When ZrTi$_2$Nb$_2$N$_5$ (R3m) (-2.4% uniaxial strain parallel to [0001]) is calculated with PBEsol, the volume per atom is 10.2 Å^3/atom. When calcium hydride fluoride (F$\bar{4}$3m) is calculated with LAK, the ΔH$_f$ is -2.50 eV/atom. In the lab, WMoS2Se2 (alloy, P63/mmc) shows an optical gap of 1.74 eV (nanostructure, UV-Vis absorbance). We ran HSE06 on WMoS$_2$Se$_2$ (P3m1) and found that its calculated direct band gap is 2.027 eV. We ran PBE on PdNi$_3$Ge$_2$Si$_2$ (Pm) and found that its ΔH$_f$ is -0.39 eV/atom.